Calculated properties

- Cs₂BaPbBr₆ [P4/mmm], on the lattice of Cs2BaPbI6: GGA-PBE calculated direct band gap 2.310 eV
- Ti₂VC₃ [Immm], -0.5% biaxial strain in the (100) plane: PET-OMAD-S (machine-learned potential) E_strained − E_unstrained 0.758 meV per atom, mean in-plane normal stress in the tension-positive convention -2.511 GPa
- Sc₆InN₇ [R3̄m], -3% uniaxial strain along [11-20], other dimensions held: GGA-PBEsol calculated band gap 0.0 eV
- W2GeSiO8 [P3m1]: MACE-MPA-0 (machine-learned potential) cell volume per atom 23 Å3/atom
- Li₃TlTe₃ [Pm3̄m]: MACE-MPA-0 (machine-learned potential) bulk elastic modulus 29 GPa
- CaZn₂N₂ [P2/m], on the lattice of SrZn2N2: GGA-PBEsol (remark: doubtful: the average over energy may be far from the value at the Fermi level itself, and can even change the other way) density of states N(E) averaged over approximately E_F ± 0.2 eV 0.169 states/eV per atom
- SrHfNi2Sb2 [R3m], +2% uniaxial strain along [1-100]: SevenNet-0 (machine-learned potential) cell volume per atom 23 Å3/atom
- K₂SrH₂Br₂ [P4/mmm]: PBE+D3(BJ) calculated band gap 2.9 eV
- Sn₄S₅Se₂Te [Cm], +0.75% biaxial strain in the (001) plane: DFT-LDA cell volume per atom 25 Å3/atom
- Li₅Fe₂Ir₂O₁₀ [C2]: PBE+U formation energy per atom -1.8 eV/atom
- HfMoN₂ [P6̄m2], -4.5% biaxial strain in the (0001) plane: GGA-PBE lattice strain Δd/d_0 of the (0001) planes 2.839 %
- PbSi₄C₃Ge₂ [I4̄m2]: GFN1-xTB (tight binding) (remark: without LO-TO splitting) highest-frequency Γ mode without LO–TO splitting 561 cm^-1
- ZrReSe₄, 2D sheet, on the lattice of MoReSe4: MS2 density of states N(E) averaged over approximately E_F ± 0.2 eV 0.586 states/eV per atom
- MnFeNi₆ [P4/mmm], -1% biaxial strain in the (001) plane: GGA-PBE calculated band gap 0.0 eV
- Rh5B4 [P63/mmc], -1% uniaxial strain along [11-20]: GGA-PBEsol lattice constant a 3.309 Å, c-axis length 20.23 Å, volumetric mass density 9.712 g/cm³, mean nearest-neighbor separation 2.112 Å, smallest first-neighbour distance of rhodium 2.061 Å, longest Rh–neighbour distance in the first coordination sphere 2.285 Å [lab value: unstrained Rh5B4 (P63/mmc): a = 3.306, c = 20.394 Å (diffraction); unstrained Rh5B4 (hexagonal, P63/mmc): density 9.6 g/cm³ (theoretical density)]
- Hf₂Ti₂VN₅ [I4/mmm], at 8 GPa: r2SCAN meta-GGA density of states N(E) averaged over approximately E_F ± 0.2 eV 0.448 states/eV per atom